Calculated properties

We ran DFT-r2SCAN on Fe$_2$ZrSiC [Cmcm, orthorhombic] and found that its net magnetization is 0.00 μ_B/atom.
When Cr$_3$GeC [Cmcm, orthorhombic] is calculated with DFT-r2SCAN, the net magnetization is 0.00 μ_B/atom.
When ScTa2S6 [P-31m] is calculated with r²SCAN+rVV10, the density ρ is 5.39 g/cc, the signed distance to the hull of all other phases (positive above) is 27 meV atom⁻¹, the cohesive energy is 5.78 eV atom⁻¹ and the N(E$_F$) is 0.44 per eV per atom.
We ran DFT-r2SCAN on Ti4SiN2 [P63/mmc] and found that its density ρ is 4.78 g/cc, its cohesive energy is 6.08 eV atom⁻¹ and its N(E$_F$) is 0.543 per eV per atom.
When CdAsP [Pna2$_1$, orthorhombic] is calculated with an optimally tuned hybrid (PBE-based), the optimally tuned short-range exact-exchange fraction is 24.1 % and the quadratic spread of the Wannier function used to tune the functional is 3.91 Å².
When PbSe$_2$ [I4/mcm, tetragonal] is calculated with r²SCAN+rVV10, the rigidity modulus is 22 GPa and the tensile modulus is 59 GPa.
We ran DFT-r2SCAN on RhScTe [F$\bar{4}$3m, cubic] and found that its lowest formation energy of an A$_B$ + B$_A$ antisite defect pair is 5.46 eV.
When CaSiTeO6 [P312] is calculated with r²SCANh, the calculated energy gap is 5.40 eV.
When CrZnP$_2$O$_7$ [P$\bar{1}$, triclinic] is calculated with r²SCAN+U, the average volume per atom is 11.1 Å³/atom.
We ran DFT-r2SCAN on Au$_2$Sc [I4/mmm, tetragonal] and found that its lowest formation energy of an A$_B$ + B$_A$ antisite defect pair is 3.21 eV.
We ran DFT-HSE06 on MgDyCsTe$_3$ [Cmcm, orthorhombic] (remark: 4f levels left out) and found that its calculated energy gap is 2.36 eV.
We ran r²SCANh on Cs3As2Br9 [P-3m1] and found that its calculated energy gap is 2.71 eV.
We ran DFT-HSE06 on MnMgTe$_2$ [Pna2$_1$, orthorhombic] and found that its calculated minimum direct band gap is 3.35 eV.
When BiSbTeSe$_2$ (0001) [R3m, rhombohedral] is calculated with r²SCAN+rVV10 (remark: from the mean of two unlike faces), the EA (semi-local DFT) is 4.47 eV and the semi-local DFT ionization potential (IP) is 4.89 eV.
When W$_2$Si [Fddd, orthorhombic] is calculated with r²SCAN-L, the density ρ is 15.10 g/cc and the N(E$_F$) is 0.42 per eV per atom.
We ran r²SCAN, against HSE06's band edges on a Pd-for-In substitution (PdIn) in MoIn$_6$O$_{12}$ [R$\bar{3}$, rhombohedral] and found that its E$_A$ − E$_V$ is 2.66 eV.
We ran G0W0@r²SCAN (with r²SCAN's spin-orbit coupling added) on SnCdAg$_2$Te$_2$Se$_2$ [C2, monoclinic] and found that its calculated direct bandgap E$_g$,dir (G0W0 with SOC) is 0.37 eV and its calculated minimum direct gap minus fundamental gap from G0W0 with spin-orbit coupling is 0.00 eV.
When Ta$_5$Ge$_3$ [I4/mcm, tetragonal] is calculated with r²SCAN+rVV10, the formation energy is -0.44 eV atom⁻¹.
We ran r²SCAN+U on CrGeSbO$_6$ [P4$_2$nm, tetragonal] and found that its rigidity modulus is 128 GPa and its tensile modulus is 324 GPa.
We ran DFT-r2SCAN on a neutral O vacancy (VO) in TiCa$_2$O$_4$ [I4/mmm, tetragonal] and found that its total magnetic moment change ΔM upon vacancy formation is 0.00 μB.
When TiGa$_{24}$In$_7$N$_{32}$ [P$\bar{4}$3m, cubic] is calculated with r²SCANh, the average volume per atom is 12.2 Å³/atom.
We ran DFT-r2SCAN on IrY$_2$ (0 0 1) [Pnma, orthorhombic] (remark: on (001), C next to Y, H to Ir and Y) and found that its dissociation barrier of adsorbed CH$_4$ (r2SCAN) is 0.91 eV, its dissociative adsorption barrier of gas-phase CH$_4$ (r2SCAN) is 0.765 eV and its r2SCAN transition-state energy for CH$_4$ dissociation is 0.76 eV.
We ran r²SCAN+rVV10 on alpha-SrSiO$_3$ and found that its K$_0$ is 83 GPa. Experiment gives SrSiO3 (Pm-3m) a bulk modulus of 211 GPa (diamond-anvil cell P-V data).
We ran DFT-r2SCAN on Ni$_3$Gd$_2$Si (10$\bar{1}$2) [P6$_3$/mmc, hexagonal] and found that its E$_{surf}$ is 1.34 J m⁻².
When beta-Rb$_2$C$_2$O$_4$ is calculated with DFT-r2SCAN, the density ρ is 3.35 g/cc, the signed distance to the hull of all other phases (positive above) is 30 meV atom⁻¹ and the cohesive energy is 5.16 eV atom⁻¹.
We ran r²SCAN+D4 on HoSeBr [Pmmn, orthorhombic] and found that its K$_0$ is 24 GPa.
We ran r²SCAN+rVV10 on ZrCuCsS$_3$ [Cmcm, orthorhombic] and found that its density ρ is 4.51 g/cc, its signed distance to the hull of all other phases (positive above) is -114 meV atom⁻¹ and its cohesive energy is 4.88 eV atom⁻¹.
We ran DFT-PBEsol on the (001) surface of La3CuSn2 [Pnma] and found that its E$_{vac}$ − E$_F$ is 3.18 eV.
When Zn$_2$CdMg$_2$Se$_5$ [I$\bar{4}$m2, tetragonal] is calculated with r²SCAN+rVV10, the density ρ is 4.56 g/cc, the signed distance to the hull of all other phases (positive above) is 24 meV atom⁻¹ and the cohesive energy is 3.23 eV atom⁻¹.
When AgTlTe$_2$ [P4/nmm, tetragonal] is calculated with r²SCAN+rVV10, the net magnetization is 0.00 μ_B/atom.
When the (10$\bar{1}$1) facet of icosahedral boron arsenide (B$_6$As) is calculated with DFT-r2SCAN, the ionization potential is 5.91 eV.
When Ag2SiTe2Se [Cmc21] is calculated with r²SCAN+rVV10, without spin-orbit coupling, at 300 K, the electron effective mass for density of states calculations is 0.15 mₑ and the valence-band DOS effective mass is 1.19 mₑ.